Simulation summary

| Compound | Symmetry | experimental value | Theory | Remark | Volume [Å³/atom] |
|---|---|---|---|---|---|
| ZrSSe | P3m1, no. 156 | - | DFT (LDA) | - | 22.4 |
| Ba<sub>2</sub>BiSbS<sub>6</sub> | C2/m, no. 12 | - | DFT-PBE | - | 27.7 |
| EuAg<sub>2</sub>Au<sub>3</sub> | P6/mmm, no. 191 | - | DFT-PBEsol | - | 20.3 |
| ordered Sn<sub>0.25</sub>Si<sub>0.25</sub>Ge<sub>0.5</sub> | Pmn2<sub>1</sub>, no. 31 | - | MACE-MPA-0 (machine-learned potential) | - | 25.0 |
| SnGe<sub>2</sub>SSe<sub>2</sub> | P3m1, no. 156 | - | PET-OMAD-S (machine-learned potential) | - | 22.5 |
| HfRhGe | P-62m | - | DFT-PBEsol | - | 16.1 |
| Sc<sub>5</sub>InN<sub>6</sub> | C2/m, no. 12 | - | PET-MAD-S 1.6 (machine-learned potential) | - | 11.5 |
| ordered Bi<sub>4</sub>Te<sub>2.5</sub>Se<sub>0.5</sub> | P2/m, no. 10 | - | PET-OMAD-S+D3(BJ) (machine-learned potential) | - | 31.1 |
| BaPbTi2O6 | I4mm | - | DFT (LDA) | - | 12.2 |
| Ag<sub>8</sub>SO<sub>3</sub> | F-43m, no. 216 | - | SevenNet-l3i5 (machine-learned potential) | - | 21.0 |
| 2H-BaMnO<sub>3</sub> | P6<sub>3</sub>/mmc, no. 194 | volume = 13.54 Å³/atom (diffraction) | DFT-PBEsol | not the ground state | 13.4 |
| CoCuAl<sub>4</sub> | I422, no. 97 | - | PET-OMat-S (machine-learned potential) | - | 14.3 |
| ordered Ba<sub>0.5</sub>Sr<sub>0.5</sub>ZrO<sub>3</sub> | I-42m, no. 121 | - | SevenNet-0 (machine-learned potential) | - | 14.9 |
| Zr<sub>2</sub>CSi | Pmc2<sub>1</sub>, no. 26 | - | MACE-MPA-0 (machine-learned potential) | - | 14.7 |
| TiNbN<sub>2</sub> | I4<sub>1</sub>/amd, no. 141 | - | MACE-MPA-0 (machine-learned potential) | - | 10.2 |
| ordered Sn<sub>0.5</sub>Ge<sub>0.5</sub>O<sub>2</sub> | Cmmm, no. 65 | - | DFT-PBEsol | - | 10.8 |
| Ti2GeO6 | C222 | - | SevenNet-l3i5 (machine-learned potential) | - | 19.2 |
| ZnHg3Te4 | P-43m | - | Stillinger-Weber (force field) | - | 32.3 |
| Al2GaP3 | Cmc21 | - | MACE-MPA-0 (machine-learned potential) | - | 20.9 |
| K<sub>2</sub>TeO<sub>3</sub> | P-3, no. 147 | volume = 20.11 Å³/atom (diffraction) | MACE-MPA-0 (machine-learned potential) | - | 21.1 |
| Pt<sub>2</sub>Ga<sub>3</sub> | P-3m1, no. 164 | volume = 15.95 Å³/atom (diffraction) | DFT-PBEsol | - | 16.3 |
| ZrSiTe | P4/nmm, no. 129 | volume = 21.58 Å³/atom (diffraction) | DFT-PBEsol | - | 20.8 |
| α-quartz GeO<sub>2</sub> | - | volume = 13.53 Å³/atom (diffraction) | rigid-ion Morse (force field) | - | 16.6 |
| ordered Cs<sub>2</sub>SiAs<sub>1.5</sub>P<sub>0.5</sub> | Cm, no. 8 | - | MACE-MPA-0 (machine-learned potential) | - | 35.0 |